First-principles data

formula & symmetry & case & method & remark & result & experiment \\
\hline
hexagonal tantalum diboride & - & at 2 GPa & DFT (PBEsol) & - & N(E) within ~0.2 eV of E_F 0.332 states/eV per atom; average Fermi velocity 8.864 10⁵ m/s & - \\
WGe2 (tungsten digermanide) & I4/mmm & - & r2SCAN meta-GGA & - & computed VBM–CBM gap 0.0 eV & - \\
Na3LiS4 & P-3m1 & +1.2% biaxial strain in the (0001) plane & DFT (PBEsol) & - & lattice strain Δd/d_0 of the (0001) planes -0.378 % & - \\
TaWCo6 & P4/mmm & +0.8% biaxial strain in the (001) plane & r2SCAN meta-GGA & - & lattice parameter along the a axis 3.610 Å; cell length c 7.108 Å; calculated density 12.88 g/cm3; ⟨d_NN⟩ 2.515 Å; d_min(W–first shell) 2.503 Å; longest W–X distance (X = first-shell neighbor) 2.552 Å & - \\
InGaSe2 & R3m & - & r2SCAN+D3(BJ) & - & mean atomic volume 27 Å3/atom & - \\
BiSb3Te6 & - & ultrathin sheet & DFT (PBEsol) & doubtful: the k-points may have missed a band edge, or a crossing of bands & ionization potential (IP) 5.1 eV & - \\
Zn2AgBiO4 & Pmc21 & +4.5% biaxial strain in the (001) plane, other dimensions held & DFT (PBEsol) & - & N(E) within ~0.4 eV of E_F 0.330 states/eV per atom; strain energy 29.22 meV/atom; mean in-plane normal stress in the tension-positive convention 7.048 GPa & - \\
cubic niobium(III) nitride & - & - & DFT (PBEsol) & - & formation energy -1.2 eV per atom & NbN (ε, hexagonal, P63/mmc): formation enthalpy -234 kJ/mol \\
Pb4CdSnTe6 & P-3m1 & - & PBE0 & - & computed VBM–CBM gap 1.5 eV & - \\
Tl2TeI6 & Fm-3m & - & DFT (PBEsol) & doubtful & direction-averaged hole mass m_h (harmonic mean) 0.703 m_e & - \\
Cu2O (red copper oxide) & R-3m & +1.2% uniaxial strain along [1-100] & DFT (PBEsol) & - & mean atomic volume 20 Å3/atom & unstrained Cu2O (Pn-3m): volume 12.96 Å³/atom (diffraction) \\
Mn3Fe3Ni4 & P4/mmm & +1.2% uniaxial strain along [110] & DFT (PBEsol) & doubtful & N(E) within ~0.2 eV of E_F 1.172 states/eV per atom; spin polarisation of the electronic states near the Fermi level 32.19 %; maximum spin magnetic moment on a single atom 2.478 μB; strain energy 0.861 meV/atom; σ_uniaxial (tensile > 0) 2.163 GPa & - \\
InAlGa2O6 & R3 & - & MACE-MPA-0 (machine-learned potential) & - & mean atomic volume 10 Å3/atom & - \\
Ba2NbZrO6 & P4/mmm & -1.5% biaxial strain in the (100) plane & SevenNet-0 (machine-learned potential) & - & strain energy 6.710 meV/atom; mean in-plane normal stress in the tension-positive convention -4.957 GPa & - \\
WMo2N3 & P-6m2 & - & DFT (PBEsol) & - & N(E) within ~0.4 eV of E_F 0.453 states/eV per atom & - \\
Mo2S3Se & - & ultrathin sheet, +0.5% biaxial strain in its plane & vdW-DF-cx & doubtful & ionization potential (IP) 6.1 eV & - \\
Zr5WN6 & C2/m & - & MACE-MPA-0 (machine-learned potential) & - & mean atomic volume 12 Å3/atom & - \\
β-Si3N4 & P63/m & started as P63/m & vdW-DF-cx & - & structural energy difference relative to the I-43d form -59.83 meV/atom & - \\
γ-TiCu & P4/nmm & +0.75% biaxial strain in the (110) plane & DFT (PBEsol) & - & lattice parameter along the a axis 3.080 Å; cell length c 5.887 Å; calculated density 6.628 g/cm3; ⟨d_NN⟩ 2.560 Å; d_min(Ti–first shell) 2.603 Å; longest Ti–X distance (X = first-shell neighbor) 3.152 Å & unstrained TiCu (amorphous): density 6.25 g/cm³; unstrained TiCu (γ, tetragonal, P4/nmm): a = 3.13, c = 5.91 Å (X-ray powder diffraction) \\
LaScO3 (lanthanum scandium oxide) & P3m1 & - & DFT (PBE) & - & effective mass of electrons 1.04 m_e & - \\
W3S8 & Cmmm & - & DFT (PBE) & - & N(E) within ~0.4 eV of E_F 0.525 states/eV per atom & - \\
CsI (caesium iodide) & Fm-3m & - & DFT (PBEsol) & - & effective mass of electrons 0.34 m_e & CsI (CsCl type, Pm-3m): electron mass 0.96 m_e (polaron mass) \\
LiAlBr4 (lithium aluminum tetrabromide) & Cmmm & - & PBE+D3(BJ) & - & computed E_g (direct) 2.395 eV & - \\
HfNiGe & F-43m & -1% biaxial strain in the (001) plane & MACE-MPA-0+D3(BJ) (machine-learned potential) & - & lowest zone-center optical phonon frequency (negative if imaginary) 186.2 1/cm & - \\